Calculations on Lu$_{6}$PdGe$_{2}$Si$_{8}$ in Pmm2 with r2SCAN meta-GGA yield a G of 56 GPa and a Young's modulus of 142 GPa.

Calculations on RbNa$_{2}$Th$_{6}$Mg$_{8}$P$_{8}$N$_{6}$H in R3m with r2SCAN+rVV10 yield a formation enthalpy of -1.3 eV per atom.

With r2SCAN+rVV10, we obtain for samarium metaphosphate in C222$_1$ a mean atomic volume of 13 A^3/atom.

With HSE06 hybrid DFT, we obtain for MgZnNiO$_{3}$ in P3m1 a mean atomic volume of 9 A^3/atom.

With r2SCAN meta-GGA, we obtain for Ba$_{2}$Gd$_{2}$W$_{6}$Si$_{6}$C$_{3}$I in P4/mmm a formation enthalpy of -0.5 eV per atom.

Calculations on the (112) surface of PrRu2Si2 in P4/nmm with r2SCAN meta-GGA yield a surface formation energy of 1.6 J m-2.

With r2SCAN+rVV10, we obtain for RbB5C in P31 a ρ of 3.48 g/cm3 and an E$_{coh}$ of 5.83 eV per atom.

With r2SCAN+rVV10, we obtain for a (11$\bar{2}$)-oriented surface of Ag$_{2}$VO$_{3}$(OH) in P2$_{1}$ a surface formation energy of 0.6 J m-2.

With r2SCAN meta-GGA, we obtain for Ta5V16S40 in Pm a formation enthalpy of -1.1 eV per atom.

Calculations on double perovskite Sr$_{2}$CaWO$_{6}$ in P2$_{1}$/c with r2SCAN meta-GGA yield a ρ of 5.93 g/cm3, an energy relative to competing phases of -38 meV atom⁻¹ and an E$_{coh}$ of 6.13 eV per atom.

With GW (G₀W₀@r2SCAN), we obtain for Lu$_{2}$O$_{2}$(CN$_{2}$) in P$\bar{3}$m1 a computed VBM–CBM gap of 5.9 eV.

With r2SCAN meta-GGA, we obtain for a (105)-oriented surface of MgNi$_{2}$Si$_{2}$ in I4/mmm (ISPIN = 1) a WF of 4.2 eV.

With r2SCAN+rVV10, we obtain for Mg2SnSe4 in P2/m a ρ of 4.95 g/cm3, an energy relative to competing phases of 23 meV atom⁻¹ and an E$_{coh}$ of 3.55 eV per atom.

Calculations on an Al-on-Si substitution in Zn$_{5}$Sn$_{2}$Si$_{3}$N$_{10}$ in I$\bar{4}$ with the study of a defect (r2SCAN+rVV10, against HSE06's band edges) yield a mid-gap defect formation energy in the most favourable chemical-potential limit of 0.43 eV.

Calculations on Ag$_{2}$In$_{6}$Ga$_{2}$As$_{7}$Te$_{3}$ in C2 with r2SCAN meta-GGA yield a DOS at the Fermi level of 0.163 per eV per atom.

With r2SCAN meta-GGA, we obtain for Zr$_{3}$Rh$_{4}$Si$_{4}$ in Immm a mean formation energy of a set of vacancies of 2.14 eV.

In experiments on Si3N4 (Fd-3m), the band gap is 4.8 eV (cubic spinel, powder, soft X-ray absorption and emission spectroscopy) and the density is 4.03 g/cm³ (γ, spinel). With HSE06 hybrid DFT, we obtain for γ-Si3N4 in Fd-3m a computed lowest direct bandgap of 4.82 eV, a ρ of 4.06 g/cm3 and an energy relative to competing phases of 138 meV atom⁻¹.

With r2SCAN+rVV10, we obtain for MnIrBi4 in P21212 a formation enthalpy of 0.0 eV per atom.

With r2SCAN meta-GGA, we obtain for BaGe2O3 in R32 a ρ of 4.45 g/cm3, an energy relative to competing phases of 253 meV atom⁻¹ and an E$_{coh}$ of 4.89 eV per atom.

Calculations on Mg$_{21}$O$_{20}$ in Pmmm with r2SCAN meta-GGA yield a magnetization M of 0.0 μB/atom.

Calculations on TaPd$_{3}$Pt$_{4}$ in I4/mmm with r2SCAN meta-GGA yield a ρ of 17.36 g/cm3, an energy relative to competing phases of 3 meV atom⁻¹, an E$_{coh}$ of 5.79 eV per atom and a DOS at the Fermi level of 0.61 per eV per atom.

Calculations on Sr$_{2}$CdF$_{6}$ in I4/mmm with r2SCAN+rVV10 yield a G of 30 GPa and a Young's modulus of 80 GPa.

With r2SCAN meta-GGA, we obtain for AgMg$_{8}$Hg$_{7}$Te$_{16}$ in P$\bar{4}$ a magnetization M of 0.0 μB/atom.

Calculations on Mg$_{2}$ZrN$_{2}$ in P$\bar{3}$m1 with r2SCAN+rVV10 yield a formation enthalpy of -1.2 eV per atom.